Calculated properties

antifluorite Li₂Se, -1.6% uniaxial strain along [001] by r²SCAN → orientationally averaged effective hole mass (harmonic average) 0.604 m_e, ΔE vs. the undeformed cell 0.939 meV per atom, σ_uniaxial (tensile > 0) -1.017 GPa
HfSiC₂ (P3m1, no. 156), -0.8% biaxial strain in the (0001) plane by optB88-vdW → orientationally averaged effective hole mass (harmonic average) 0.662 m_e, ΔE vs. the undeformed cell 1.409 meV per atom, mean in-plane stress (negative in compression) -2.203 GPa
rock-salt KCl (Fm3̄m, no. 225) by GGA-PBEsol → orientationally averaged effective hole mass (harmonic average) 1.589 m_e, Hill shear modulus 10.00 GPa, polycrystalline Young's modulus (Hill) 25.45 GPa, elastic constant C11 43.65 GPa, elastic constant C12 6.14 GPa, elastic constant C44 6.38 GPa [measured: shear modulus = 10.5 GPa (treated as isotropic solid), Young's modulus = 24 GPa (single crystal, 298 K, forged), C11 = 39.89 GPa (rocksalt), C12 = 7.05 GPa (adiabatic), C44 = 6.3 GPa (cubic, single crystal)]
AlBNP (P3m1, no. 156), -1% uniaxial strain along [11-20] by GGA-PBEsol → orientationally averaged effective hole mass (harmonic average) 0.392 m_e, Hill shear modulus 115.9 GPa, polycrystalline Young's modulus (Hill) 284.8 GPa, ΔE vs. the undeformed cell 1.258 meV per atom, σ_uniaxial (tensile > 0) -3.512 GPa
ordered Li₂Se₀.₅S₀.₅ (R3̄m, no. 166), 1 + 1 superlattice by GGA-PBE → orientationally averaged effective hole mass (harmonic average) 0.644 m_e, Hill shear modulus 29.15 GPa, polycrystalline Young's modulus (Hill) 69.25 GPa, VRH Poisson's ratio 0.188, speed of sound (longitudinal, polycrystalline) 5.750 km/s, transverse acoustic velocity vT in polycrystalline form 3.565 km/s
ordered Sc₀.₅In₀.₅N (P4̄m2, no. 115) by mBJ → orientationally averaged effective hole mass (harmonic average) 1.166 m_e
zinc-blende BAs, -0.8% biaxial strain in the (111) plane by optB88-vdW → orientationally averaged effective hole mass (harmonic average) 0.240 m_e, ΔE vs. the undeformed cell 1.962 meV per atom, mean in-plane stress (negative in compression) -2.849 GPa
rock-salt CaS (Fm-3m), -1% uniaxial strain along [001] by PBE+D4 → orientationally averaged effective hole mass (harmonic average) 0.490 m_e, ΔE vs. the undeformed cell 1.025 meV per atom, σ_uniaxial (tensile > 0) -1.394 GPa
In₂GaN₃ (Immm, no. 71), on the lattice of Sc2GaN3 by GGA-PBEsol (remark: doubtful) → orientationally averaged effective hole mass (harmonic average) 0.418 m_e
ordered Mg₀.₅Zn₀.₅Se (P3m1, no. 156) by GGA-PBEsol → orientationally averaged effective hole mass (harmonic average) 0.334 m_e, Hill shear modulus 19.20 GPa, polycrystalline Young's modulus (Hill) 51.59 GPa, elastic constant C11 82.40 GPa, elastic constant C12 43.22 GPa
wurtzite CdSe, -3% biaxial strain in the (0001) plane, other dimensions held by r²SCAN+rVV10 → orientationally averaged effective hole mass (harmonic average) 0.267 m_e [measured: unstrained CdSe (P63mc): hole mass = 0.6 m_e]
YScAlN₃ (P3m1, no. 156) by mBJ → orientationally averaged effective hole mass (harmonic average) 0.509 m_e
wurtzite MgS (P6₃mc, no. 186) by PBE+D3(BJ) → orientationally averaged effective hole mass (harmonic average) 0.669 m_e
wurtzite MgSe (P6₃mc, no. 186), +2% biaxial strain in the (0001) plane by GLLB-SC → orientationally averaged effective hole mass (harmonic average) 0.585 m_e
zinc-blende CdTe (F4̄3m, no. 216), +3% uniaxial strain along [001], other dimensions held by PBEsol+D3(BJ) → orientationally averaged effective hole mass (harmonic average) 0.128 m_e [measured: unstrained CdTe (zincblende, F-43m): hole mass = 0.66 m_e (77 K)]
α-B, -1.6% biaxial strain in the (10-10) plane by LDA → orientationally averaged effective hole mass (harmonic average) 0.284 m_e [measured: unstrained B (β-rhombohedral, R-3m): hole mass = 1.8 m_e]
calcite (CaCO₃), +3% uniaxial strain along [0001] by GGA-PBEsol → orientationally averaged effective hole mass (harmonic average) 2.452 m_e, ΔE vs. the undeformed cell 1.560 meV per atom, σ_uniaxial (tensile > 0) 1.626 GPa
Ga3AlAs4 (R3m) by LDA → orientationally averaged effective hole mass (harmonic average) 0.104 m_e
Sr₃PbSe₄ (Pm3̄m, no. 221) by GLLB-SC → orientationally averaged effective hole mass (harmonic average) 0.180 m_e
PbFCl-type CaFCl, +3% biaxial strain in the (001) plane, other dimensions held by optB88-vdW (remark: doubtful) → orientationally averaged effective hole mass (harmonic average) 1.758 m_e
zinc-blende ZnS (F4̄3m, no. 216) by GGA-PBEsol → orientationally averaged effective hole mass (harmonic average) 0.354 m_e, Hill shear modulus 34.53 GPa, polycrystalline Young's modulus (Hill) 90.66 GPa, elastic constant C11 108.6 GPa, elastic constant C12 66.80 GPa [measured: hole mass = 0.59 m_e (zincblende, 300 K), shear modulus = 33 GPa (cubic, polycrystal, 293 K, isotropic average from single-crystal data), Young's modulus = 74.5 GPa (Cleartran), C11 = 102 GPa (cubic), C12 = 65.3 GPa (single crystal, 300 K)]
TiPdGe (F-43m) by GGA-PBEsol → orientationally averaged effective hole mass (harmonic average) 0.836 m_e, Hill shear modulus 54.70 GPa, polycrystalline Young's modulus (Hill) 146.3 GPa, elastic constant C11 193.4 GPa, elastic constant C12 127.7 GPa
cubic BaF2 (Fm-3m) by GLLB-SC (remark: doubtful) → orientationally averaged effective hole mass (harmonic average) 1.603 m_e
YScIn₂N₄ (R3̄m, no. 166) by LDA → orientationally averaged effective hole mass (harmonic average) 0.613 m_e
matlockite-type BaFI (P4/nmm) by GGA-PBEsol (remark: doubtful) → orientationally averaged effective hole mass (harmonic average) 0.861 m_e
InB₂N₃ (P3m1, no. 156) by GGA-PBEsol → orientationally averaged effective hole mass (harmonic average) 0.511 m_e, Hill shear modulus 108.1 GPa, polycrystalline Young's modulus (Hill) 280.4 GPa, elastic constant C11 327.4 GPa, elastic constant C12 168.2 GPa
BeWO₄ (F4̄3m, no. 216) by optB86b-vdW (remark: doubtful) → orientationally averaged effective hole mass (harmonic average) 2.268 m_e
zinc-blende AlP (F-43m), +1% biaxial strain in the (001) plane by r²SCAN → orientationally averaged effective hole mass (harmonic average) 0.360 m_e, ΔE vs. the undeformed cell 1.728 meV per atom, mean in-plane stress (negative in compression) 1.353 GPa
ordered Sn₀.₂₅Si₀.₇₅O₂ (Immm, no. 71) by LDA → orientationally averaged effective hole mass (harmonic average) 1.302 m_e
TiNiSi (F-43m) by MS2 → orientationally averaged effective hole mass (harmonic average) 1.079 m_e
zinc-blende GaP (F-43m), -1.5% biaxial strain in the (001) plane by GGA-PBEsol → orientationally averaged effective hole mass (harmonic average) 0.210 m_e, Hill shear modulus 53.15 GPa, polycrystalline Young's modulus (Hill) 133.5 GPa, ΔE vs. the undeformed cell 4.170 meV per atom, mean in-plane stress (negative in compression) -2.219 GPa [measured: unstrained GaP (F-43m): shear modulus = 55.3 GPa (isotropic average of measured elastic constants), Young's modulus = 140 GPa; unstrained GaP (cubic, F-43m): hole mass = 0.6 m_e]
BaCu₂Se₂ (I4/mmm, no. 139), -0.5% biaxial strain in the (001) plane by r²SCAN+SOC → orientationally averaged effective hole mass (harmonic average) 0.347 m_e